| Crystal | Symmetry | Case | Theory | Result | experiment |
|---|---|---|---|---|---|
| Hg2GeTe4 | I-4 | +3.38% shear strain between [001] and [100] | HSE06 hybrid DFT | lowest q = 0 optical phonon frequency ν_opt (minus sign if imaginary) 34.67 cm⁻¹ | - |
| YPd2Sn | Fm-3m | at 10 GPa | r2SCAN meta-GGA | lowest q = 0 optical phonon frequency ν_opt (minus sign if imaginary) 85.36 cm⁻¹; electron-phonon coupling constant λ 0.986; conduction-electron mean free path at 300 K 3.195 nm | YPd2Sn (Fm-3m) at ambient pressure: electron–phonon coupling constant = 0.7 (polycrystal, by McMillan's formula, inverted McMillan formula from Tc and the Debye temperature) |
| ScIn3AlN5 | R3m | +3% uniaxial strain along [1-100], other dimensions held | HSE06 hybrid DFT | lowest q = 0 optical phonon frequency ν_opt (minus sign if imaginary) 59.54 cm⁻¹ | - |
| AgSn2 | I4/mcm | - | PET-OMAD-S (machine-learned potential) | lowest q = 0 optical phonon frequency ν_opt (minus sign if imaginary) 45.19 cm⁻¹ | - |
| In4BAs2PSb2 | Cm | -2.4% biaxial strain in the (001) plane | MACE-MPA-0 (machine-learned potential) | lowest q = 0 optical phonon frequency ν_opt (minus sign if imaginary) 44.11 cm⁻¹ | - |
| Cu2CdTiS4 | I-42m | - | N12 | lowest q = 0 optical phonon frequency ν_opt (minus sign if imaginary) 65.42 cm⁻¹ | - |
| CaSn2Se3 | P-3m1 | - | HSE06 hybrid DFT | lowest q = 0 optical phonon frequency ν_opt (minus sign if imaginary) 28.90 cm⁻¹ | - |
| BaO | P63/mmc | - | r2SCAN meta-GGA | lowest q = 0 optical phonon frequency ν_opt (minus sign if imaginary) 78.11 cm⁻¹; κL perpendicular to c at 300 K 5.773 W/(m K); lattice contribution to the c-axis thermal conductivity at 300 K 8.856 W/(m K) | BaO (Fm-3m): thermal conductivity = 2.3 W/(m K) (300 K), thermal conductivity = 3 W/(m K) (ceramic, 298 K) |